Computed values

Crystal & Space group & Theory & Atomic volume [Å3/atom] & measured \\
\hline
ScInGaAlO$_{6}$ & Cm & MACE-MPA-0 (machine-learned potential) & 12.0 & - \\
ordered Cd$_{0.5}$Zn$_{0.5}$O & P4/mmm & PBEsol & 11.6 & - \\
beta-Li3PO4 & Pmn21 & MACE-MPA-0+D3(BJ) (machine-learned potential) & 9.7 & volume 9.72 Å³/atom (diffraction) \\
CoAl$_{2}$ & I4/mmm & r2SCAN & 12.5 & - \\
AgInI4 & P2/m & PBE+D3(BJ) & 34.7 & - \\
ordered Ga$_{2}$Se$_{0.5}$S$_{2.5}$ & P1 & PBE & 23.3 & - \\
PbGeO2 & Pc & rev-vdW-DF2 & 17.8 & - \\
BaSrHfTiO$_{6}$ & Pmm2 & SevenNet-0 (machine-learned potential) & 13.8 & - \\
BAs & P6$_{3}$/mmc & rev-vdW-DF2 & 18.2 & BAs (F-43m): volume 13.63 Å³/atom (diffraction) \\
FeNiTi$_{2}$O$_{6}$ & R3 & PBEsol & 10.0 & - \\
elpasolite-type Cs$_{2}$AgInF$_{6}$ & - & r2SCAN & 18.6 & - \\
Zr3CN2 & P21/m & PET-OMat-S (machine-learned potential) & 12.5 & - \\
TaWMoAs$_{2}$P & Cm & SevenNet-l3i5 (machine-learned potential) & 16.4 & - \\
CuSn$_{4}$AuBi$_{4}$ & C2 & PBE & 27.9 & - \\
Rh & - & optB86b-vdW & 13.7 & volume 13.75 Å³/atom (diffraction) \\
Zr2Ag & I4/mmm & PBEsol & 20.5 & volume 21.08 Å³/atom (diffraction) \\